Computed values

r2SCAN+rVV10 run on BaLa₂Be₃Si₃ (P6̄m2, hexagonal) finished: largest atomic moment = 0.06 μB, magnetisation = 0.02 T, size of the spin polarisation at Fermi level = 18 %, lead of parallel spins over the best other order = 6 meV per magnetic atom
PBE+U run on Sr2CrRuO6 (Cmc21) finished: theoretical least direct gap = 1.03 eV
r²SCAN run on Gd₃LuAs₄ (Pm3̄m, cubic) finished: density = 7.90 g/cm³, energy above competing phases = 12 meV/atom, cohesive energy = 5.20 eV/atom, states at Fermi level = 0.07 per eV per atom
HSE06 run on Cd₂SnSe₄ (P1, triclinic) finished: theoretical band gap = 1.5 eV
HSE06 run on CdPtCl₄ (P4̄2c, tetragonal) finished: theoretical band gap = 2.4 eV
r²SCAN run on Y₄Co₃Al₅ (P6̄m2, hexagonal) finished: density = 4.98 g/cm³, energy above competing phases = 79 meV/atom, cohesive energy = 4.42 eV/atom, states at Fermi level = 0.77 per eV per atom
r²SCAN run on Na₂Pd₃Si₅ (Ibam, orthorhombic) finished: formation energy = -0.3 eV per atom
PBEsol run on CsIr₂P₂ (I4/mmm, tetragonal) finished: formation energy = -0.7 eV per atom
r²SCAN run on Li₃Sc₃Nb₂C₄ (R3̄m, rhombohedral) finished: shear modulus = 38 GPa, Young's modulus = 94 GPa
r²SCAN run on CrU2N2 (I4/mmm) finished: volume = 15 Å³ per atom
PBE run on SrSO₄ (strontium sulphate) (I4₁/amd, tetragonal) finished: volume = 15 Å³ per atom [measured: SrSO4 (Pnma): volume 12.83 Å³/atom (diffraction)]
r2SCAN+rVV10 run on Cs3Sb2Cl9 (R3m) finished: density = 3.63 g/cm³, energy above competing phases = 11 meV/atom, cohesive energy = 3.12 eV/atom
r2SCANh run on Rb2NbSCl5 (I4mm) finished: theoretical band gap = 2.9 eV
PBEsol's harmonic phonons, and in part a learned potential's expansion of a structure that it relaxed and DFT didn't run on half-Heusler LiMgP (F-43m) finished: zero-point shift of the gap = -85 meV, shift of the gap at 300 K from the static crystal's = -121 meV, change of the gap with temperature near 300 K = -0.222 meV/K
r2SCAN+rVV10 run on HfSnCl₆ (P3̄1c, trigonal) finished: density = 3.91 g/cm³, energy above competing phases = 17 meV/atom, cohesive energy = 4.05 eV/atom
r2SCAN+rVV10 run on IF₅ (iodine(V) fluoride) (I4, tetragonal) finished: net magnetic moment = 0.0 μB per atom
r2SCAN+U run on ScCrF6 (R32) finished: formation energy = -3.7 eV per atom
PBE run on TaW (Pnma) finished: volume = 17 Å³ per atom
r²SCAN run on Ni3Bi2S2 (R-3m) finished: formation energy = -0.1 eV per atom
r²SCAN run on LaPtSi (I4₁md, tetragonal) finished: formation energy = -1.2 eV per atom
r2SCAN+U run on MnB2O4 (I-4) finished: formation energy = -2.5 eV per atom
HSE06 run on SmMnO3 (P63cm) finished: volume = 13 Å³ per atom [measured: SmMnO3 (Pnma): volume 11.66 Å³/atom (296 K, diffraction)]
r²SCAN run on Rb2InAlH4 (Pmma) finished: net magnetic moment = 0.0 μB per atom
HSE06 run on Sr₂Zn₂O(BO₃)₂ (P6̄, hexagonal) finished: theoretical band gap = 4.3 eV